Simulation summary

Re2WMoTe8 (Pm, #6), at 6 GPa by PBE+D3(BJ) => volume 22.3 Å³/atom
WC-type MoN, +3% equibiaxial strain in (0001) by DFT-PBEsol => lowest optical phonon at the zone centre (negative if imaginary) 449.3 cm⁻¹
Ga3AlPAs3 (Pm, #6) by SCAN (remark: doubtful: it includes the strain energy of another functional's geometry) => energy of formation -0.45 eV/atom
CoPtPd2Si4 (Pm, #6), uniaxially strained by +2% along [010] by DFT-PBEsol => density of states within about 0.2 eV of the Fermi level 0.281 states/eV per atom, energy relative to the unstrained cell 1.425 meV/atom, uniaxial stress, positive in tension 1.872 GPa
siderite (FeCO3) (R-3c, #167), uniaxially strained by -3% along [1-100] by PET-OMat-S (machine-learned potential) => volume 10.1 Å³/atom; vs expt.: unstrained FeCO3 (R-3c): volume = 9.76 Å³/atom (diffraction)
Sr3Zr3In2N2 (P-4m2, #115), -1.2% equibiaxial strain in (001) by PET-OMat-S (machine-learned potential) => energy relative to the unstrained cell 2.836 meV/atom, mean in-plane stress, positive in tension -1.680 GPa
PbSe (Cmcm, #63), [100] axis strained by +2.4%, remaining dimensions unchanged by DFT (LDA) (remark: without LO-TO splitting) => top optical phonon 146 cm-1
VSnSSe3 (P3m1, #156) by rev-vdW-DF2 => net moment 0.18 μB/atom